CuAl3As2Se2 in P-4m2 by r²SCAN (remark: without LO-TO splitting) → maximum zone-center phonon frequency (no LO-TO splitting) 404 cm-1
AgGeHgNaSSe3 in P1, (010)-plane biaxial strain: +2% by GGA-PBEsol (remark: without LO-TO splitting) → maximum zone-center phonon frequency (no LO-TO splitting) 352 cm-1
BaGa2Se4 in I4/m by GGA-PBEsol (remark: without LO-TO splitting) → maximum zone-center phonon frequency (no LO-TO splitting) 283 cm-1
Hf2NZn in R-3m, under biaxial strain of +2.4% in the (0001) plane, other dimensions fixed by r²SCAN (remark: without LO-TO splitting) → maximum zone-center phonon frequency (no LO-TO splitting) 494 cm-1
iron disilicide (FeSi2) in P4/mmm, under biaxial strain of -2.4% in the (001) plane, other dimensions fixed by rev-vdW-DF2 (remark: without LO-TO splitting) → maximum zone-center phonon frequency (no LO-TO splitting) 563 cm-1
AlAs3Ga2 in P3m1, under biaxial strain of +3.6% in the (0001) plane, other dimensions fixed by PET-OMat-S (machine-learned potential) (remark: without LO-TO splitting) → maximum zone-center phonon frequency (no LO-TO splitting) 341 cm-1
aluminium oxide (Al2O3) in P63/mmc, pressurized to 4 GPa by GGA-PBEsol (remark: without LO-TO splitting) → maximum zone-center phonon frequency (no LO-TO splitting) 863 cm-1 [experiment: Al2O3 (corundum, R-3c) at ambient pressure: highest zone-centre phonon 751 cm⁻¹ (ceramic, Raman backscattering)]
Ca2CdSe6Zn3 in P3m1 by r²SCAN (remark: without LO-TO splitting) → maximum zone-center phonon frequency (no LO-TO splitting) 285 cm-1
AlMoV4 in P4/mmm, pressurized to 6 GPa by HSE (remark: without LO-TO splitting) → maximum zone-center phonon frequency (no LO-TO splitting) 367 cm-1
BaCa2O6Se in R-3, (0001)-plane biaxial strain: -1% by HSE (remark: without LO-TO splitting) → maximum zone-center phonon frequency (no LO-TO splitting) 728 cm-1
ZrRuAl2 in F-43m by PET-MAD-S 1.6 (machine-learned potential) (remark: without LO-TO splitting) → maximum zone-center phonon frequency (no LO-TO splitting) 330 cm-1
silicon ditelluride (SiTe2) in Fd-3m by HSE (remark: without LO-TO splitting) → maximum zone-center phonon frequency (no LO-TO splitting) 338 cm-1
N3Y2Zr in P-3m1, pressurized to 12 GPa by GGA-PBEsol (remark: without LO-TO splitting) → maximum zone-center phonon frequency (no LO-TO splitting) 546 cm-1
HfIr2Sc2 in P-3m1, ε = +2.25% along [11-20], all other strain components zero by PET-MAD-S 1.6 (machine-learned potential) (remark: without LO-TO splitting) → maximum zone-center phonon frequency (no LO-TO splitting) 242 cm-1
BiCuOPd in P4/nmm by r²SCAN (remark: without LO-TO splitting) → maximum zone-center phonon frequency (no LO-TO splitting) 538 cm-1
LiNi2P2 in I4/mmm by r²SCAN (remark: without LO-TO splitting) → maximum zone-center phonon frequency (no LO-TO splitting) 488 cm-1
Al5AsP4 in I-4 by r²SCAN (remark: without LO-TO splitting) → maximum zone-center phonon frequency (no LO-TO splitting) 435 cm-1
Ge2Bi2S5 in R3m by r2SCAN+rVV10 (remark: without LO-TO splitting) → maximum zone-center phonon frequency (no LO-TO splitting) 285 cm-1
Rb2NbSeCl5 in I4mm by PET-MAD-S 1.6 (machine-learned potential) (remark: without LO-TO splitting) → maximum zone-center phonon frequency (no LO-TO splitting) 347 cm-1
cadmium(II) selenide (CdSe) in R3m, -1% [1-100] uniaxial strain by PET-MAD-S 1.6 (machine-learned potential) (remark: without LO-TO splitting) → maximum zone-center phonon frequency (no LO-TO splitting) 199 cm-1
cubic Laves phase Cr2Nb, (001)-plane biaxial strain: +1.5% by HSE (remark: without LO-TO splitting) → maximum zone-center phonon frequency (no LO-TO splitting) 421 cm-1
Sc2Se2Te in R-3m by r2SCAN+rVV10 (remark: without LO-TO splitting) → maximum zone-center phonon frequency (no LO-TO splitting) 276 cm-1
Al2AsIn2P3 in R3m, under biaxial strain of +3% in the (0001) plane, other dimensions fixed by GGA-PBEsol (remark: without LO-TO splitting) → maximum zone-center phonon frequency (no LO-TO splitting) 413 cm-1
InPd7 in I4/mmm by GFN1-xTB (tight binding) (remark: without LO-TO splitting) → maximum zone-center phonon frequency (no LO-TO splitting) 185 cm-1